{"formula": "Mg2AlO2(BO3)", "sg": "#10", "xc": "r²SCAN", "self-trapping energy for holes [eV]": 1.29, "depth of the hole polaron level [eV]": 2.93}
{"formula": "Ba3(BO3)P", "sg": "#194", "xc": "an estimate of the light of Eu²⁺ (r²SCAN+U ΔSCF, scaled to measurement, and a learned potential's force constants for a structure that it relaxed and DFT didn't)", "estimated Eem(Eu²⁺, 5d → 4f) [eV]": 1.99}
{"formula": "PaON", "sg": "#129", "xc": "r²SCAN", "formation energy [eV atom⁻¹]": -2.73}
{"formula": "CdI", "sg": "#139", "xc": "HSE06", "theoretical minimum direct band gap [eV]": 1.23}
{"formula": "YPS", "sg": "#62", "xc": "r²SCAN", "magnetization M [Bohr magnetons per atom]": 0.00}
{"formula": "MgNb2B5", "sg": "#166", "xc": "r²SCAN", "formation energy [eV atom⁻¹]": -0.60}
{"formula": "Tl7Se2Br3", "sg": "P21/m", "xc": "r²SCAN", "magnetization M [Bohr magnetons per atom]": 0.00}
{"formula": "SmNi2Sb2(100) surface", "sg": "#129", "xc": "r²SCAN", "remark": "on (100), nearest to Ni", "r²SCAN co-adsorption energy of adjacent CH4 fragments [eV]": 0.47}
{"formula": "low-temperature monoclinic BiPO4", "xc": "HSE06", "theoretical band-gap energy [eV]": 5.35, "measured": "band gap = 3.92 eV (powder, diffuse reflectance)"}
{"formula": "LaAl2Ge2(11-20) surface", "sg": "#164", "xc": "PBE", "electron work function [eV]": 3.70}
{"formula": "LaOI", "sg": "#129", "xc": "r²SCAN+D4", "volume per atom [Å^3/atom]": 26.8, "measured": "volume = 26.12 Å³/atom (diffraction)"}
{"formula": "Ca2Y3H13", "sg": "C2/m", "xc": "r²SCAN", "volume per atom [Å^3/atom]": 9.9}
{"formula": "lithium-doped ZnO with a dopant concentration of 10^18 cm⁻³, annealed at 1050 °C after growth at 1050 °C, an anion share of 1 and a hydrogen partial pressure of 10^0 bar", "xc": "HSE (33% exact exchange) with charged-cell correction", "remark": "hydrogen from H2 or its compound with the anion, whichever gives it the lower chemical potential", "acceptor ionisation energy [eV]": 0.499}
{"formula": "HoIrGa", "sg": "Pnma", "case": "(210) surface", "xc": "r²SCAN", "γ_surf [J m⁻²]": 1.31}
{"formula": "CsLu2In8(001) surface", "sg": "#123", "case": "another cut", "xc": "PBE", "γ_surf [J m⁻²]": 0.31}
{"formula": "10^18.7 cm⁻³ Ga-doped Si after growth at 750 °C in 10^−1 bar of hydrogen followed by an anneal at 300 °C", "xc": "VASP (PBEsol with hybrid band edges)", "log₁₀ of the free-hole density nh in cm⁻³": 18.57, "acceptor ionisation energy [eV]": 0.0431, "supersaturation of the dopant [eV]": -0.149}